Simulation summary

Crystal  Symmetry  Case  Theory  Remark  Result  measured
K2N12Zn  I-42m  -  DD-r2SCANH with spin-orbit coupling  -  excess of the least direct gap over the band gap by DD-r2SCANH 0.00 eV  -
Co2CuNaO4  P-3m1  -  r2SCAN+U  -  volume 9.6 Å³ per atom  -
AsBiCa6N2  Fm-3m  -  r2SCAN  -  volume 22.3 Å³ per atom  -
AsMnPd2  Fm-3m  -  r2SCAN  -  largest atomic moment 4.18 μB; magnetisation 0.84 T; size of the spin polarisation at Fermi level 5 %; lead of parallel spins over the best other order 41 meV per magnetic atom  -
Br2NbSe2  C2/m  -  DD-r2SCANH with spin-orbit coupling  -  computed band gap 2.15 eV  -
As3B4O16Sb  P-4  -  r2SCAN+rVV10  -  volume 11.6 Å³ per atom  -
B4La2Ni3Ru3  P6/mmm  -  r2SCAN  -  density 8.73 g/cm³; cohesive energy 5.83 eV/atom; states at Fermi level 0.637 per eV per atom  -
CuGaZn  F-43m  -  r2SCAN  -  shear modulus 26.1 GPa; Young's modulus 71.8 GPa  -
Ce2Ni2Sn  Immm  -  r2SCAN  -  magnetic moment 0.40 μB per atom  -
SrBiI  P4/nmm  -  r2SCAN+rVV10  -  formation energy -1.37 eV per atom  -
HgO5Te2  P21  -  r2SCAN+rVV10  -  lowest optical vibration at Γ 30 cm⁻¹; highest vibration at Γ, with the longitudinal shift 785 cm⁻¹; least principal static permittivity 22.32  -
CuNb11Ti4  P-43m  -  r2SCAN  the magnetic order is undecided  magnetic moment 0.14 μB per atom  -
BiGaO3  Pc  -  r2SCAN  -  hydrostatic piezoelectric coefficient 5.7 pC/N; largest piezoelectric shear coefficient 21.8 pC/N; largest coupling of a shear thickness vibration 5.5 %  -
tetragonal perovskite rubidium calcium fluoride  -  -  HSE06  -  volume 17.9 Å³ per atom  RbCaF3 (Pm-3m): volume 17.56 Å³/atom (diffraction)
Ca2PbF6  Immm  -  HSE06, of the electrons alone, at long wavelengths  -  birefringence 0.011; refractive index 1.563  -
AcLaO2  P4/mmm  -  r2SCAN  -  volume 18.2 Å³ per atom  -
AlNaS4Sn  I-4  NSP calculation  r2SCAN  -  formation energy -0.99 eV per atom  -
Cl2I3Sc  C2/c  -  r2SCAN+rVV10  -  formation energy -1.39 eV per atom  -
Cu2IBr  P-4m2  -  rev-vdW-DF2  -  magnetic moment 0.00 μB per atom  -
Ba4Hf3PoO12  P4/mbm  -  HSE06  -  computed band gap 2.05 eV  -
Cl2KTl  Fm-3m  -  r2SCAN+rVV10  -  magnetic moment 0.00 μB per atom  -
BiCl3 (bismuth trichloride)  P63/m  -  HSE06  -  computed least direct gap 4.33 eV  -
NbSb  Cmcm  -  r2SCAN+rVV10  -  magnetic moment 0.00 μB per atom  -
ordered Sr0.5Ca0.5SnO3  Imm2  -  HSE06  -  computed least direct gap 3.87 eV; density 5.96 g/cm³; energy above competing phases 23 meV/atom  -